Calculated properties

When 4H hexagonal Ag is calculated with revTPSS, the mean density of states in a window of roughly ±0.2 eV centred on E_F is 0.270 states/eV per atom and the mean Fermi speed is 13.67 10⁵ m/s.
We ran LAK on V5Ta [No. 189] and found that its mean density of states in a window of roughly ±0.2 eV centred on E_F is 1.530 states/eV per atom.
When WNi5Al4 [P4/mmm] (-1.5% biaxial strain in the (001) plane) is calculated with r²SCAN+SOC, the mean density of states in a window of roughly ±0.2 eV centred on E_F is 0.567 states/eV per atom.
We ran HSE12s on La2Sc4P2S [No. 8] and found that its mean density of states in a window of roughly ±0.2 eV centred on E_F is 0.688 states/eV per atom.
We ran PBEsol on TiNiCo2 [P4/mmm] (at 7.5 GPa) and found that its mean density of states in a window of roughly ±0.2 eV centred on E_F is 1.005 states/eV per atom, its mean Fermi speed is 2.360 10⁵ m/s, its electron spin polarization in an energy window around E_F is -35.16 %, its largest local spin magnetic moment μ_spin is 0.787 μ_B, its E_MAE (easy axis > 0) is 0.017 meV/atom and its magnetocrystalline anisotropy constant K (K > 0 for an easy axis) is 0.259 MJ/m³.
We ran HSE06 on Ti5In4Al [No. 123] and found that its mean density of states in a window of roughly ±0.2 eV centred on E_F is 0.417 states/eV per atom.
When TiSnPtTe6 [No. 8] is calculated with LDA, the mean density of states in a window of roughly ±0.2 eV centred on E_F is 0.393 states/eV per atom.
We ran vdW-DF-cx on W3Si2 [No. 127] and found that its mean density of states in a window of roughly ±0.2 eV centred on E_F is 0.492 states/eV per atom.
When 1T-NbS2 [No. 164] (-1.5% uniaxial strain along [0001]) is calculated with HSE06+D3(BJ), the mean density of states in a window of roughly ±0.2 eV centred on E_F is 0.464 states/eV per atom and the mean Fermi speed is 6.232 10⁵ m/s.
When Ge2Ga2S5 [No. 164] is calculated with r²SCAN, the mean density of states in a window of roughly ±0.2 eV centred on E_F is 0.096 states/eV per atom.
We ran r²SCAN on Ru4CuNi [P3m1] and found that its mean density of states in a window of roughly ±0.2 eV centred on E_F is 0.931 states/eV per atom.
When ZrVCu2Sn4 [No. 99] (on the lattice of ZrVCu2Ge4) is calculated with HSE06, the mean density of states in a window of roughly ±0.2 eV centred on E_F is 0.140 states/eV per atom.
We ran BEEF-vdW on MoCo3SiGe3 [No. 1] and found that its mean density of states in a window of roughly ±0.2 eV centred on E_F is 0.867 states/eV per atom.
When W2N3 [No. 194] (at 1.5 GPa) is calculated with r²SCAN+D3(BJ), the mean density of states in a window of roughly ±0.2 eV centred on E_F is 0.351 states/eV per atom.
We ran HSEsol on SiC [No. 115] and found that its mean density of states in a window of roughly ±0.2 eV centred on E_F is 0.175 states/eV per atom.
When MoNbCSi [No. 160] (at 3 GPa) is calculated with vdW-DF-cx, the mean density of states in a window of roughly ±0.2 eV centred on E_F is 0.858 states/eV per atom and the mean Fermi speed is 3.528 10⁵ m/s.
We ran PBEsol on ZrTiV3Ni [No. 160] and found that its mean density of states in a window of roughly ±0.2 eV centred on E_F is 1.007 states/eV per atom.
When LuFeGe2 [No. 63] (-4.5% biaxial strain in the (001) plane, other dimensions held) is calculated with PBEsol, the mean density of states in a window of roughly ±0.2 eV centred on E_F is 0.772 states/eV per atom, the strain-induced change in total energy is 58.06 meV/atom and the ⟨σ_∥⟩ (tension positive) is -13.67 GPa.
When LaVMnP2 [I-4m2] is calculated with PBEsol, the mean density of states in a window of roughly ±0.2 eV centred on E_F is 0.813 states/eV per atom, the electron spin polarization in an energy window around E_F is 25.06 %, the largest local spin magnetic moment μ_spin is 1.789 μ_B, the E_MAE (easy axis > 0) is 0.040 meV/atom, the magnetocrystalline anisotropy constant K (K > 0 for an easy axis) is 0.385 MJ/m³ and the orbital magnetic moment of the most magnetic element is 0.024 μ_B.
We ran optB88-vdW on IrCo2RuSi4 [No. 47] (at 5 GPa) and found that its mean density of states in a window of roughly ±0.2 eV centred on E_F is 0.446 states/eV per atom.
We ran PBEsol on hcp Ni [P63/mmc] (+3% uniaxial strain along [0001], other dimensions held) and found that its mean density of states in a window of roughly ±0.2 eV centred on E_F is 1.972 states/eV per atom, its mean Fermi speed is 2.197 10⁵ m/s, its electron spin polarization in an energy window around E_F is -82.70 %, its largest local spin magnetic moment μ_spin is 0.635 μ_B, its strain-induced change in total energy is 10.21 meV/atom and its applied uniaxial stress (σ > 0 for tension) is 10.58 GPa. In experiments on unstrained Ni (Fm-3m), the ordered moment is 0.62 μB (for Ni, neutron scattering).
When ScRhIn5 [No. 123] (+1% uniaxial strain along [100]) is calculated with LDA, the mean density of states in a window of roughly ±0.2 eV centred on E_F is 0.358 states/eV per atom.
We ran MVS on Al3P2Sb [No. 71] (on the lattice of Al3As2Sb) and found that its mean density of states in a window of roughly ±0.2 eV centred on E_F is 0.185 states/eV per atom.
When Au5Al [P4/mmm] (+1.6% biaxial strain in the (001) plane) is calculated with PBEsol, the mean density of states in a window of roughly ±0.2 eV centred on E_F is 0.297 states/eV per atom and the ⟨σ_∥⟩ (tension positive) is 2.163 GPa.
We ran HSE06 on AlSe [No. 225] (on the lattice of InSe) and found that its mean density of states in a window of roughly ±0.2 eV centred on E_F is 0.493 states/eV per atom and its mean Fermi speed is 7.865 10⁵ m/s.
We ran optB86b-vdW on LaPdAuSn2 [P4/nmm] (-0.75% uniaxial strain along [110]) and found that its mean density of states in a window of roughly ±0.2 eV centred on E_F is 0.421 states/eV per atom.
We ran HISS+SOC on V3Pb [No. 63] and found that its mean density of states in a window of roughly ±0.2 eV centred on E_F is 0.473 states/eV per atom.
We ran PBEsol on CdZn2BiSb [No. 164] (-1% biaxial strain in the (0001) plane) and found that its mean density of states in a window of roughly ±0.2 eV centred on E_F is 0.346 states/eV per atom, its strain-induced change in total energy is 1.659 meV/atom and its ⟨σ_∥⟩ (tension positive) is -0.975 GPa.
We ran rev-vdW-DF2+SOC on MnS2 [No. 164] and found that its mean density of states in a window of roughly ±0.2 eV centred on E_F is 0.504 states/eV per atom, its largest local spin magnetic moment μ_spin is 2.732 μ_B and its maximum on-site orbital magnetic moment (absolute value) is 0.001 μ_B. Measurements on MnS2 (pyrite, Pa-3) find an ordered moment of 5 μB (for Mn).
When WPtNi2Al4 [No. 160] (+2.25% uniaxial strain along [11-20]) is calculated with PBEsol, the mean density of states in a window of roughly ±0.2 eV centred on E_F is 0.563 states/eV per atom, the strain-induced change in total energy is 3.334 meV/atom and the applied uniaxial stress (σ > 0 for tension) is 3.629 GPa.
We ran HISS on epsilon-Ag3Sn (-2% biaxial strain in the (100) plane) and found that its mean density of states in a window of roughly ±0.2 eV centred on E_F is 0.194 states/eV per atom.
When Sn3SiC [No. 46] (at 1 GPa) is calculated with MS0 (remark: doubtful), the mean density of states in a window of roughly ±0.2 eV centred on E_F is 0.292 states/eV per atom.